Computed values

Cu2InAlO4 in P2/m by GGA-PBE → transverse wave speed cT in a polycrystalline solid 3.061 km s⁻¹, elastic-constant Debye temperature TD 444.1 K
Al2LiNaO4 in C2/m, [001]–[010] shear strain: +1.2% by SevenNet-l3i5+D3(BJ) (machine-learned potential) (remark: without LO-TO splitting) → highest-frequency Γ mode without LO–TO splitting 687 1/cm
GaYO3 in R-3c, on the lattice of GaInO3 by HSE06@PBE → theoretical smallest valence-to-conduction band gap at the same k-point 5.722 eV
ferroelectric NNaO2, -3.6% biaxial strain parallel to (100) by PBE0@PBE → theoretical smallest valence-to-conduction band gap at the same k-point 5.497 eV [measured: unstrained NNaO2 (Imm2): optical gap = 3.14 eV (single crystal, 298 K, approximate, optical absorption edge)]
AlMn3 in I4/mmm by GGA-PBE → density of states N(E) averaged over approximately EF ± 0.2 eV 0.948 states/eV per atom, average electron speed at the Fermi level 2.591 10⁵ m/s, spin polarization near the Fermi level -48.80 %, maximum site-projected spin moment 2.473 μ_B
C7GeSi7Sn in P3m1 by MACE-MPA-0 (machine-learned potential) → lowest ω_opt(Γ) (< 0 if imaginary) 54.09 1/cm
W3MoS6Te2 in Pm, +1.5% biaxial strain in the (001) plane by GLLB-SC → theoretical smallest valence-to-conduction band gap at the same k-point 1.533 eV
BaSrZr2O6 in I4/mmm by PET-OMat-S (machine-learned potential) → volume per atom 14.9 Å³/atom
BaHf2O6Sr in Cmmm by MACE-MPA-0 (machine-learned potential) → formation enthalpy -3.52 eV per atom
HfN3TiV in P3m1, in the HfTiNbN3 lattice by DFT-LDA → density of states N(E) averaged over approximately EF ± 0.2 eV 0.511 states/eV per atom
HfN4Nb2Ti in P2/m, under uniaxial strain of +1% in the [001] direction by GGA-PBE → theoretical band-gap energy 0.00 eV
HfO8Ti2V in Cmmm by GGA-PBE → total magnetic moment per atom 0.08 μB per atom
As2Cr3Sb in Pm by GGA-PBE → formation enthalpy -0.05 eV per atom
O3PbZr in P4mm, -2.25% biaxial strain parallel to (001) by HSE06@PBE → theoretical smallest valence-to-conduction band gap at the same k-point 3.948 eV
TaNbC2 in P-6m2 by GGA-PBE → density of states N(E) averaged over approximately EF ± 0.2 eV 0.446 states/eV per atom, average electron speed at the Fermi level 5.983 10⁵ m/s
cubic SrTiO3 in Pm-3m by vdW-DF-cx (remark: without LO-TO splitting) → highest-frequency Γ mode without LO–TO splitting 541 1/cm [measured: highest zone-centre phonon = 544 cm⁻¹ (cubic perovskite, single crystal, 300 K, infrared ellipsometry)]
HfMoSi4Ti2 in Pmm2 by PET-OMat-S (machine-learned potential) → lowest ω_opt(Γ) (< 0 if imaginary) 37.73 1/cm
In2PSb in P3m1 by GGA-PBE → lattice constant a 4.440 angstrom, lattice parameter c 7.331 angstrom, crystal density 5.073 g cm⁻³, mean nearest-neighbour distance 2.662 angstrom, minimum distance from Sb to its nearest neighbors 2.795 angstrom, maximum distance from Sb to its first-shell neighbors 2.871 angstrom
La2MgP2Te in P-6m2 by PET-OMat-S (machine-learned potential) (remark: doubtful: the cell is unstable against strain in DFT) → elastic stiffness constant C11 60.49 GPa, elastic stiffness constant C12 33.81 GPa, elastic stiffness constant C13 31.92 GPa, elastic stiffness constant C33 85.82 GPa, elastic stiffness constant C44 -7.76 GPa
ZrReSe4 in P-6m2 by DFT-LDA → density of states N(E) averaged over approximately EF ± 0.2 eV 0.625 states/eV per atom
soda niter (NNaO3) by GGA-PBE → lowest ω_opt(Γ) (< 0 if imaginary) 66.64 1/cm, orientationally averaged electronic relative permittivity εr,∞ 2.210, direction-averaged n(0) 1.487, double refraction (ne − no) -0.225 [measured: refractive index = 1.5 (nitratine, at 589 nm, mean refractive index), size of the birefringence = 0.25 (calcite type, single crystal, optically negative)]
CoGa5Lu in P4/mmm by GGA-PBEsol (remark: doubtful: it includes the strain energy of another functional's geometry) → formation enthalpy -0.48 eV per atom
As2GeS2Te2 in R3m by rev-vdW-DF2 → crystal density 5.409 g cm⁻³, mean nearest-neighbour distance 2.699 angstrom, lattice constant a 3.887 angstrom, lattice parameter c 38.13 angstrom, As-site bond distance averaged over the first neighbor shell 2.726 angstrom
ordered Ge0.125Si0.875 in Amm2, under 3 GPa pressure by PET-OMAD-S (machine-learned potential) → lowest ω_opt(Γ) (< 0 if imaginary) 73.87 1/cm